First-principles data

With optB88-vdW, we obtain for Ta2CoAl3 in P63/mmc, no. 194 a density of states within about 0.4 eV of the Fermi level of 0.697 states/eV per atom.
Calculations on FeSn2TaO8 in Immm with PBEsol (remark: not the ground state) yield a bulk modulus of 198 GPa.
Calculations on RuFeP4 in P2/m, no. 10 (-1% isotropic strain within the (001) plane) with WC (remark: doubtful: the gap is so narrow that the bands may be inverted) yield a hole mass (harmonic mean over directions) of 0.355 m_e.
Calculations on Al4BAs4Sb in R3m, no. 160 with MACE-MPA-0 (machine-learned potential) yield a shear modulus (Hill average) of 30.70 GPa, a Young's modulus (Hill average) of 81.39 GPa, an elastic constant C11 of 118.6 GPa, an elastic constant C12 of 57.46 GPa, an elastic constant C13 of 50.59 GPa and an elastic constant C33 of 147.3 GPa.
Calculations on elpasolite Cs2NaYbCl6 (-2.4% isotropic strain within the (001) plane) with rSCAN (remark: 4f levels left out) yield a calculated band gap of 5.92 eV. When Cs2NaYbCl6 (Fm-3m) is measured, the optical gap is 4.12 eV (nanostructure, UV-vis absorption).
Calculations on Nb5B6 in Cmmm, no. 65 with LAK yield a density of states within about 0.4 eV of the Fermi level of 0.266 states/eV per atom.
With r2SCAN, we obtain for Be6CdHgTe8 in F-43m, no. 216 a hole mass (harmonic mean over directions) of 0.287 m_e and a median energy of the optical transitions of 5.175 eV.
Calculations on Ca2PbCl6 in P-31m, no. 162 (-0.75% isotropic strain within the (0001) plane) with HSE06+D3 yield a calculated smallest direct gap of 5.122 eV, an energy relative to the unstrained cell of 0.672 meV/atom and a mean in-plane stress, positive in tension of -0.396 GPa.
With HSE06, we obtain for PtPd2Au in P4/mmm, no. 123 (+2% isotropic strain within the (001) plane) a volume of 15.7 Å³/atom.
Calculations on Zn2Ge2PAs3 in P1, no. 1 (+2% strain along [100], no Poisson relaxation) with PBEsol yield a calculated band gap of 0.00 eV.
Calculations on Ti3GaN2 in P63/mmc, no. 194 (P = 2.5 GPa) with HSE06 yield a density of states within about 0.4 eV of the Fermi level of 0.378 states/eV per atom.
With r2SCAN, we obtain for TaV7 in I4/mmm, no. 139 (P = 12 GPa) a change in volume of -5.526 %.
With LDA, we obtain for Ti4CoNi3 in Cm, no. 8 (ordered Cm structure with 50% unlike-atom pairs) a density of states within about 0.4 eV of the Fermi level of 0.907 states/eV per atom.
With PBEsol, we obtain for CoAl6Ge2 in P-6 a volume of 16.2 Å³/atom.
With LAK, we obtain for Fe2CrCSn in P4/mmm, no. 123 (remark: doubtful: it includes the strain energy of another functional's geometry) a formation energy of 0.34 eV/atom.
Calculations on anorpiment (As2S3) (P = 0.5 GPa) with HSEsol yield a calculated smallest direct gap of 2.777 eV and a median energy of the optical transitions of 5.949 eV. In the lab, As2S3 (phase not stated) at ambient pressure shows a smallest direct gap of 2.9 eV (single crystal, optical absorption and reflectivity).
With r2SCAN+D3(BJ), we obtain for YSeCl in Pmmn, no. 59 an onset of strong absorption (10 per μm) of 3.414 eV, a reflectance at 589 nm of 16.64 %, a refractive index at 589 nm of 2.378, an extinction coefficient at 589 nm of 0.000, a refractive index at 193 nm of 2.266 and an extinction coefficient at 193 nm of 1.131.
Calculations on CaAuZn2Ge in I4mm with OFR2 yield a calculated band gap of 0.00 eV.
With rev-vdW-DF2, we obtain for PbGe2Br6 in C2/m, no. 12 a median energy of the optical transitions of 4.804 eV.
With r2SCAN, we obtain for orthorhombic La2CuO4 (under uniaxial strain of +1.5% in the [010] direction) a longest distance from O to its first shell of neighbours of 2.728 Å and a mean transverse strain of -0.490 %.
With HSE06, we obtain for Fe4STe3 in P4mm, no. 99 (+4.5% isotropic strain within the (001) plane) a largest spin moment on one atom of 3.142 μB.
With HSE06, we obtain for Be4CdSe5 in P3m1, no. 156 a volume of 19.1 Å³/atom.
Calculations on HfNb4 in C2/m, no. 12 (at the lattice parameters of TiNb4) with PBEsol yield a bulk modulus of 194 GPa.
With r2SCAN+rVV10, we obtain for C6Al2Cl10N2Se4 in P-1 a volume of 22.9 Å³/atom.
With PBEsol, we obtain for PdSn in Pnma (+0.75% uniaxial strain along [100]) a volume of 19.0 Å³/atom. As measured, unstrained PdSn (Pnma) has a volume of 18.74 Å³/atom (diffraction).
Calculations on SnTiO3 in Amm2, no. 38 with MS2 yield a mean electron effective mass of 0.91 m_e.
With HSE06, we obtain for SnAsSe2 in P21/m, no. 11 (at the lattice parameters of SnSbSe2) a calculated band gap of 0.00 eV.
With LAK, we obtain for TlTiSe2 in C2/c, no. 15 (remark: doubtful: it includes the strain energy of another functional's geometry) a formation energy of -0.97 eV/atom.
Calculations on MgCd3SeTe3 in Cm, no. 8 with r2SCAN yield a hole mass (harmonic mean over directions) of 0.440 m_e.
Calculations on Sc2TiN3 in Cmcm, no. 63 with SevenNet-0 (machine-learned potential) yield a formation energy of -1.90 eV/atom.
With WC, we obtain for MnAu4Cd3 in I4/mmm, no. 139 (at the lattice parameters of MnAu4Zn3) a net magnetic moment of 0.49 μB/atom.
Calculations on HfAuB4 in P6/mmm, no. 191 with PBEsol yield a volume of 10.1 Å³/atom.